Calculated properties

Q: What does r²SCAN+D3 give for LiLuF4 (I41/a)?
A: The elastic stiffness coefficient c<sub>33</sub> is 187 GPa, the elastic stiffness coefficient c<sub>44</sub> is 43.2 GPa and the elastic stiffness coefficient c<sub>66</sub> is 21.5 GPa.

Task: estimate the BEEF-vdW result for brownmillerite-type Ca<sub>2</sub>Fe<sub>2</sub>O<sub>5</sub>.
Answer: elastic stiffness coefficient c<sub>33</sub> 187 GPa, elastic stiffness coefficient c<sub>44</sub> 59.2 GPa and elastic stiffness coefficient c<sub>66</sub> 56.6 GPa

Q: What does vdW-DF2 give for rock salt EuO?
A: The elastic stiffness coefficient c<sub>33</sub> is 176 GPa, the elastic stiffness coefficient c<sub>44</sub> is 51.7 GPa and the elastic stiffness coefficient c<sub>66</sub> is 51.7 GPa.
Measurements on EuO (Fm-3m) find a C44 of 54.2 GPa (78 K).

Task: estimate the vdW-DF3-opt2 result for rutile FeF<sub>2</sub>.
Answer: elastic stiffness coefficient c<sub>33</sub> 171 GPa, elastic stiffness coefficient c<sub>44</sub> 33.6 GPa and elastic stiffness coefficient c<sub>66</sub> 75.4 GPa
Experiment gives it a C33 of 184 GPa (1.5 K).

Q: What does r²SCAN+D4 give for Ni<sub>2</sub>Si (Pnma, no. 62)?
A: The elastic stiffness coefficient c<sub>33</sub> is 374 GPa, the elastic stiffness coefficient c<sub>44</sub> is 66.5 GPa and the elastic stiffness coefficient c<sub>66</sub> is 82.3 GPa.

Q: What does rev-vdW-DF2 give for rock salt TaC?
A: The elastic stiffness coefficient c<sub>33</sub> is 753 GPa, the elastic stiffness coefficient c<sub>44</sub> is 178 GPa and the elastic stiffness coefficient c<sub>66</sub> is 178 GPa.
As measured, TaC (Fm-3m) has a C44 of 153 GPa (B1, single crystal, ultrasonics).

Task: estimate the LAK result for LaPdBi (F-43m).
Answer: elastic stiffness coefficient c<sub>33</sub> 108 GPa, elastic stiffness coefficient c<sub>44</sub> 27.9 GPa and elastic stiffness coefficient c<sub>66</sub> 27.9 GPa

Q: What does HSE06+D3 give for rock salt LiBr?
A: The elastic stiffness coefficient c<sub>33</sub> is 60.4 GPa, the elastic stiffness coefficient c<sub>44</sub> is 23.9 GPa and the elastic stiffness coefficient c<sub>66</sub> is 23.9 GPa.
When LiBr (Fm-3m) is measured, the C44 is 19.1 GPa (rock salt, single crystal).